When Al3InP3Sb (space group R3m) is calculated with HSEsol, the theoretical min. direct gap is 1.289 eV.

We ran PBEsol+D3 on ordered Si0.5Ge0.5O2 (space group Cmmm) (remark: doubtful: it includes the strain energy of another functional's geometry) and found that its formation energy per atom is -2.3 eV per atom.

We ran HSE06 on Rh3La2Ge (space group P63/mmc) and found that its theoretical bandgap energy is 0.0 eV.

When nickel-site beryllium in O1-NiO2 (1 in 9) is calculated with LDA+U, the total magnetization of the cell is 1.906 μ_B and the maximum atom-resolved spin moment is 0.245 μ_B.

When a (100)-oriented Cu2AuSiS4 surface (space group I-42m) (8.0 Å film) is calculated with r2SCAN+SOC (remark: doubtful: it includes the strain energy of another functional's geometry), the surface formation energy is 0.5 J m-2.

We ran r2SCAN+rVV10 on manganese-site arsenic in orthorhombic Al6Mn (1 in 4) and found that its DOS within ~0.4 eV of EF is 0.382 states/eV per atom.

When magnesium-site manganese in beta-NaFeO2-type MgSiN2 (1 in 8) is calculated with HSE06+SOC, the theoretical largest gap near EF is 4.615 eV, the theoretical energy separation between the highest filled and lowest empty states is 4.615 eV, the total magnetization of the cell is 4.999 μ_B, the maximum atom-resolved spin moment is 4.438 μ_B and the maximum absolute local orbital moment is 0.002 μ_B. Measurements on undoped MgSiN2 (wurtzite-type superstructure, orthorhombic, Pna21) find a band gap of 5.6 eV (powder, X-ray absorption and emission spectroscopy).

We ran SOGGA on a neutral nickel antisite on the rhodium site in NiRhBa2 (space group R3m) (28-atom cell) and found that its DOS within ~0.4 eV of EF is 0.981 states/eV per atom, its total magnetization of the cell is 0.031 μ_B and its maximum atom-resolved spin moment is 0.001 μ_B.